MS-PBEl gives cubic Nb3W5 in Im-3m, No. 229 (-1.2% isotropic strain within the (001) plane) a density of states within about 0.2 eV of the Fermi level of 0.457 states/eV per atom.

HSE gives Mg3Pt2Cd2 in R-3m a bulk modulus of 83 GPa.

HSE gives Ti5Mo2 in I4/mmm a computed band gap of 0.0 eV.

LDA gives rock-salt GaN in Fm-3m (+1.5% biaxial strain in the (110) plane) an energy relative to the unstrained cell of 6.873 meV/atom and a mean in-plane stress, positive in tension of 8.197 GPa.

PET-OMat-S (machine-learned potential) predicts that monoclinic AgHgLiS3SnTe in Cc, No. 9 has a formation energy of -0.4 eV/atom.

r²SCAN predicts that layered perovskite MoO4Sr2 (+2% [001] uniaxial strain, lateral dimensions fixed) has a mean distance to the nearest neighbour of 2.159 Å, a shortest distance from Mo to its first shell of neighbours of 1.949 Å and a longest distance from Mo to its first shell of neighbours of 2.142 Å.

WC predicts that Nb4CrCuB4 in P4/m has a density of states within about 0.2 eV of the Fermi level of 0.253 states/eV per atom.

HSE predicts that tetragonal CuPd2Zr in I4/mmm, No. 139 has a computed band gap of 0.0 eV.

optB88-vdW gives monoclinic PtS4Zr in P2/m, No. 10 (+0.5% [001] uniaxial strain) an electron effective mass of 0.44 m_e.

GGA-PBEsol gives delafossite CuInO2 in R-3m, No. 166 (-1.5% [1-100] uniaxial strain, lateral dimensions fixed) (remark: doubtful) a static dielectric constant of 9.

GGA-PBEsol predicts that rhombohedral AgAl4Co2 in R-3m, No. 166 (ferromagnetically ordered) has a computed band gap of 0.0 eV.

Experiment gives Xe (Fm-3m) at ambient pressure a band gap of 9.3 eV (exciton series limit in absorption and reflection). PBEsol+D3(BJ) predicts that hexagonal Xe in P6_3/mmc, No. 194 (under an applied pressure of 6 GPa) has a computed band gap of 6.0 eV.

LDA predicts that triclinic C10H12P2O8S2 in P-1, No. 2 (remark: doubtful) has an electron effective mass of 2.68 m_e.

DD-r²SCANH predicts that orthorhombic AlO4Ta in Cmc2_1, No. 36 has a computed smallest direct gap of 5.680 eV.

GGA-PBEsol predicts that tetragonal CrRh4 in I4/m, No. 87 has a magnetic moment of 0.3 μB/atom.

r²SCAN+rVV10 gives trigonal MoS2SnTe2 in P-3m1, No. 164 (remark: doubtful: the cell's symmetry or starting geometry may have kept it from a lower structure) a volume of 24 Å³/atom.